Calculated properties

When RbSc2Cl7 (Cmmm) (-1.5% biaxial strain in the (001) plane) is calculated with GGA-PBEsol, the static dielectric constant ε0 is 12.5.
We ran GGA-PBEsol on ordered BeSiP1.5Sb0.5 (C2, no. 5) (remark: doubtful) and found that its ⟨ε∞⟩ is 11.31 and its directionally averaged long-wavelength refractive index is 3.363.
When Zr2ZnGa (P4/mmm) (on the lattice of Zr2ZnAl) is calculated with HSE, the computed bandgap is 0.00 eV.
We ran r²SCAN on Mg5ZnO6 (P-3m1, no. 164) ((0001) biaxial strain, ε = +0.75%) and found that its elastic strain energy is 1.171 meV atom⁻¹ and its average in-plane normal stress (+ tensile, − compressive) is 2.970 GPa.
When half-Heusler ZrRhBi is calculated with GGA-PBEsol, the hole eff. mass (directional harmonic avg.) is 0.371 m₀, the G_VRH is 56.90 GPa, the aggregate Young's modulus Y (VRH) is 149.9 GPa, the elastic constant C11 is 215.5 GPa and the elastic constant C12 is 97.71 GPa.
We ran TASK on La2WN4 (Fddd, no. 70) (remark: doubtful) and found that its hole eff. mass (directional harmonic avg.) is 1.356 m₀.
In the lab, BiSBr (Pnma) shows a highest zone-centre phonon of 287 cm⁻¹ (at room temperature, by Raman spectroscopy, on crystals). When BiSBr (P3m1, no. 156) is calculated with HSE06+D3 (remark: without LO-TO splitting), the maximum zone-center phonon frequency (no LO-TO splitting) is 261 cm⁻¹.
When LiAl2BiO6 (R3) is calculated with WC, the E_f is -2.11 eV per atom.
We ran PBEsol+D3 on BaPbF4 (P4/mmm, no. 123) and found that its computed bandgap is 3.96 eV.
When Pd2CuSn4 (R-3m) (-0.8% biaxial strain in the (10-10) plane) is calculated with r²SCAN, the lattice strain perpendicular to the (10-10) planes is 0.977 %.
When LiC2N3 (Cmcm, no. 63) is calculated with rVV10, the volume is 11.2 Å3/atom.
When ordered Ga0.5In0.5As0.5Sb0.5 (P3m1, no. 156) ((11-20) biaxial strain, ε = +0.75%) is calculated with r²SCAN (remark: without LO-TO splitting), the maximum zone-center phonon frequency (no LO-TO splitting) is 250 cm⁻¹.
We ran DFT-LDA on IrPdCuGa (F-43m, no. 216) (pressurized to 2.5 GPa) and found that its density of states within about 0.2 eV of the Fermi energy is 0.335 states/eV per atom and its mean Fermi velocity ⟨vF⟩ is 5.838 10⁵ m/s.
We ran GGA-PBEsol on SrAl2B2O7 (R32, no. 155) and found that its computed smallest valence-to-conduction band gap at the same k-point is 4.697 eV.
When Au2Cu (I4/mmm) is calculated with BEEF-vdW, the min. optical phonon freq. at Γ (imag. as negative) is 68.34 cm⁻¹.
We ran HSE on CaMgAu2In2 (P-3m1, no. 164) (keeping the SrMgAu2In2 lattice) and found that its computed bandgap is 0.00 eV.